Calculated properties

DFT-PBEsol run on NaBHfO4 (space group I-4), on the lattice of NaBTiO4 finished: lowest Γ-point phonon frequency excluding acoustic modes (imaginary reported as negative) = 98.73 1/cm
hybrid DFT (HSE06) run on TiMnPt2 (space group I4/mmm) finished: lowest Γ-point phonon frequency excluding acoustic modes (imaginary reported as negative) = 89.60 1/cm
PET-MAD-S 1.6 (machine-learned potential) run on Sn2HfSiO8 (space group Imm2) finished: lowest Γ-point phonon frequency excluding acoustic modes (imaginary reported as negative) = 73.77 1/cm, direction-averaged lattice contribution to the thermal conductivity at 300 K = 13.01 W m⁻¹ K⁻¹, mean phonon thermal conductivity κph at 300 K, excluding phonon-isotope scattering = 13.23 W m⁻¹ K⁻¹
PET-OMAD-S (machine-learned potential) run on Zr3NbC2N2 (space group P-6m2) finished: lowest Γ-point phonon frequency excluding acoustic modes (imaginary reported as negative) = 120.8 1/cm
PET-OMat-S (machine-learned potential) run on Ta₂CrFe (space group Fm3̄m), +2% biaxial strain in the (001) plane finished: lowest Γ-point phonon frequency excluding acoustic modes (imaginary reported as negative) = 147.2 1/cm
WC run on LiLaO₂ (space group R3̄m) finished: lowest Γ-point phonon frequency excluding acoustic modes (imaginary reported as negative) = 167.8 1/cm
DFT-PBEsol run on HfSiO4 (space group I41/amd), -1% biaxial strain in the (100) plane finished: lowest Γ-point phonon frequency excluding acoustic modes (imaginary reported as negative) = 122.3 1/cm, direction-averaged lattice contribution to the thermal conductivity at 300 K = 20.83 W m⁻¹ K⁻¹, lattice contribution to the thermal conductivity normal to the c axis at 300 K = 20.54 W m⁻¹ K⁻¹, κL,c(300 K) = 21.41 W m⁻¹ K⁻¹, mean phonon thermal conductivity κph at 300 K, excluding phonon-isotope scattering = 20.96 W m⁻¹ K⁻¹ [observed: unstrained HfSiO4 (I41/amd): thermal conductivity = 11 W/(m K) (polycrystal, 295 K), thermal conductivity = 13.3 W/(m K) (polycrystal, 97.6% dense, 303 K, laser flash and hot disk)]
hybrid DFT (HSE06) run on HfRh2Zn (space group I4/mmm), on the lattice of TaRh2Zn finished: lowest Γ-point phonon frequency excluding acoustic modes (imaginary reported as negative) = 147.6 1/cm